DFT results

| Crystal | Symmetry | System | Method | Remark | Ionisation energy [eV] | experiment |
|---|---|---|---|---|---|---|
| Ba2GeBi2 | C2/m | (010) surface, 9.2 Å film | sX-LDA | doubtful | 3.48 | - |
| PtSn₂S₄Se₂ | - | Vac_Se (q = 0) (next to 1 Pt and 2 Sn) in a sheet, periodic cell with 27 atoms | HSE12 | doubtful | 6.60 | - |
| K₂OsBr₆ (dipotassium hexabromoosmate) | C2/m | (001)-oriented surface, film thickness 17.8 Å | hybrid DFT (HSE06) | - | 5.95 | - |
| CsRbZn2P2 | P-3m1 | (11-20) surface, 8.1 Å film | HLE16 | - | 3.88 | - |
| (112̄0) SrBaSbI surface | R3m | film thickness 4.9 Å | DFT-PBEsol | - | 3.62 | - |
| PbSn2S2Se | Cmc21 | (110) surface, 11.3 Å film | DFT (LDA) | doubtful: the cell's symmetry or starting geometry may have kept it from a lower structure | 4.93 | - |
| CdO (cadmium monoxide) | - | film with its surfaces parallel to the (101) planes, with a thickness of about 10 Å | DFT (LDA) | - | 6.09 | - |
| (110) RhSbO₄ surface | I4₁md | film thickness 11.6 Å | DFT-PBEsol | - | 6.06 | - |
| BaPdS2 | - | (110) film, about 11 Å thick, with Sr for the outermost Ba | DFT-PBEsol | - | 3.79 | - |
| AgZnPS4 | I-4 | (100) surface, 14.2 Å film | hybrid DFT (HSE06) | - | 6.80 | - |
| β-SrCN2 | R-3m | (10-10) surface, 4.6 Å film | r2SCAN+SOC | - | 4.52 | - |
| Ca₂NH (dicalcium nitride hydride) | R3̄m | (112̄0)-oriented surface, film thickness 14.1 Å | DFT (LDA) | - | 3.23 | - |
| (010) ZnBeS₂ surface | Cm | film thickness 7.2 Å | HISS | - | 7.38 | - |
| (010) PtNiLa₂O₆ surface | P2₁/c | film thickness 11.3 Å | hybrid DFT (HSE06) | - | 6.23 | - |
| SnPtO4 | - | sheet | SCAN | - | 7.67 | - |
| (001) IrSbTe surface | P2₁3 | film thickness 9.6 Å | DFT-PBEsol | - | 4.77 | - |
| Mo₂SSeTe₂ | - | 2D slab | HSE12 | doubtful | 5.71 | - |
| perovskite LuGaO3 | Pnma | (100) surface, 5.5 Å film | hybrid DFT (HSE06) | - | 6.76 | - |
| NiO₂ (nickel(IV) oxide) | P6₃mc | 2D slab, number of layers: 2 | r2SCAN+D3(BJ) | - | 8.54 | - |
| (100) Sn₂Pb₂SeTe₃ surface | C2/m | film thickness 21.8 Å | DFT (LDA) | - | 4.89 | - |
| SrI₂ (strontium diiodide) | Pbca | (010)-oriented surface, film thickness 22.7 Å | TM | - | 6.53 | - |
| CdS (cadmium monosulfide) | R3m | (112̄0)-oriented surface, film thickness 8.2 Å | DFT-PBEsol | - | 6.08 | CdS (P63mc): ionisation energy = 7.26 eV (photoemission) |
| (112̄0) Ga₄NP₂Sb surface | P3m1 | film thickness 7.6 Å | DFT (r2SCAN) | - | 5.10 | - |
| (001) scheelite-type europium(II) molybdate surface | - | film thickness 8.6 Å | hybrid DFT (HSE06) | - | 4.47 | - |
| In₂S₃ (diindium trisulfide) | - | 2D slab | DFT (LDA) | - | 6.87 | - |
| (100) VNa₂KSe₄ surface | I4̄2m | film thickness 3.7 Å | hybrid DFT (HSE06) | - | 5.86 | - |
| (112̄0) BiCaKI₆ surface | P312 | film thickness 7.9 Å | DFT (r2SCAN) | - | 6.57 | - |
| (001) barite-type TlO₄Cl surface | - | film thickness 7.5 Å | hybrid DFT (HSE06) | - | 8.45 | - |
| (010) ZrSSe surface | Pnma | film thickness 7.7 Å | DFT-PBEsol | - | 5.52 | - |
| ZnSnPSb | Cc | (010) surface, 8.4 Å film | hybrid DFT (HSE06) | - | 5.24 | - |
| Hf₃S₂SeTe₃ | P31m | 2D slab, number of layers: 2 | r2SCAN+D3(BJ) | - | 4.86 | - |
| La2Hf2O5Se2 | I4/mmm | (101) surface, 12.0 Å film | HISS+SOC | - | 4.63 | - |